We ran HISS on CuAl2-type AgIn2 (remark: without LO-TO splitting) and found that its top zone-centre optical mode is 181 cm⁻¹.
We ran DFT (PBEsol) on CuAuSn (R-3m) (remark: without LO-TO splitting) and found that its top zone-centre optical mode is 200 cm⁻¹.
When Ti4CoCu3 (P4mm) is calculated with DFT (r2SCAN) (remark: without LO-TO splitting), the top zone-centre optical mode is 302 cm⁻¹.
When 10H-silicon carbide (P3m1) (ε_[0001] = +1%, uniaxial) is calculated with DFT (PBEsol) (remark: without LO-TO splitting), the top zone-centre optical mode is 927 cm⁻¹. When unstrained SiC (3-layer polytype, F-43m) is measured, the highest zone-centre phonon is 795 cm⁻¹ (Raman).
We ran DFT (r2SCAN) on In5Ga2P5As2 (R3m) (at p = 3 GPa) (remark: without LO-TO splitting) and found that its top zone-centre optical mode is 383 cm⁻¹.
We ran SevenNet-0 (machine-learned potential) on MgZnS2 (R-3m) (remark: without LO-TO splitting) and found that its top zone-centre optical mode is 458 cm⁻¹.
We ran DFT (PBEsol) on L12 PtPd3 (Pm-3m) (remark: without LO-TO splitting) and found that its top zone-centre optical mode is 224 cm⁻¹.
We ran DFT (r2SCAN) on hafnium germanate (Pmn21) (remark: without LO-TO splitting) and found that its top zone-centre optical mode is 821 cm⁻¹.
When HfSnSe2Te2 (P-3m1) (uniaxial strain ∥ [0001]: -3.6%, transverse dimensions constant) is calculated with rVV10 (remark: without LO-TO splitting), the top zone-centre optical mode is 224 cm⁻¹.
When LuIn6GaN8 (P3m1) is calculated with DFT (r2SCAN) (remark: without LO-TO splitting), the top zone-centre optical mode is 664 cm⁻¹.
We ran DFT (r2SCAN) on AgMgInS3 (Cm) (remark: without LO-TO splitting) and found that its top zone-centre optical mode is 368 cm⁻¹.
When Ca8AgPd3 (P422) is calculated with DFT (r2SCAN) (remark: without LO-TO splitting), the top zone-centre optical mode is 205 cm⁻¹.
When Pb4SSe2Te (P4/mmm) ((001) biaxial strain, ε_∥ = +1%, ε_⊥ = 0) is calculated with DFT (LDA) (remark: without LO-TO splitting), the top zone-centre optical mode is 187 cm⁻¹.
We ran DFT (r2SCAN) on MgTe (R3m) (remark: without LO-TO splitting) and found that its top zone-centre optical mode is 279 cm⁻¹.
When PbZn4Se3Te2 (R3m) (on the lattice of CdZn4Se3Te2) is calculated with DFT (r2SCAN) (remark: without LO-TO splitting), the top zone-centre optical mode is 237 cm⁻¹.
When PbGa2S2Se2 (Cccm) is calculated with hybrid DFT (HSE06) (remark: without LO-TO splitting), the top zone-centre optical mode is 380 cm⁻¹.
When BAl2P2As (P3m1) is calculated with DFT (PBEsol) (remark: without LO-TO splitting), the top zone-centre optical mode is 647 cm⁻¹.
We ran r2SCAN+D3(BJ) on ZrMo2O8 (P-3m1) (remark: without LO-TO splitting) and found that its top zone-centre optical mode is 1020 cm⁻¹.
We ran DFT (LDA) on GeSnS2 (Amm2) (remark: without LO-TO splitting) and found that its top zone-centre optical mode is 287 cm⁻¹.
We ran DFT (PBEsol) on TiMoC2 (R3m) (remark: without LO-TO splitting) and found that its top zone-centre optical mode is 738 cm⁻¹.
When Ag2GeTe2S (Cmc21) (at 3 GPa) is calculated with rev-vdW-DF2 (remark: without LO-TO splitting), the top zone-centre optical mode is 323 cm⁻¹.
When Rb5AuI4 (I4/mmm) is calculated with DFT (LDA) (remark: without LO-TO splitting), the top zone-centre optical mode is 104 cm⁻¹.
We ran DFT (PBEsol) on CdZn2PBr3 (Pm) (remark: without LO-TO splitting) and found that its top zone-centre optical mode is 393 cm⁻¹.
When Hf2PS2 (R-3m) is calculated with rVV10 (remark: without LO-TO splitting), the top zone-centre optical mode is 372 cm⁻¹.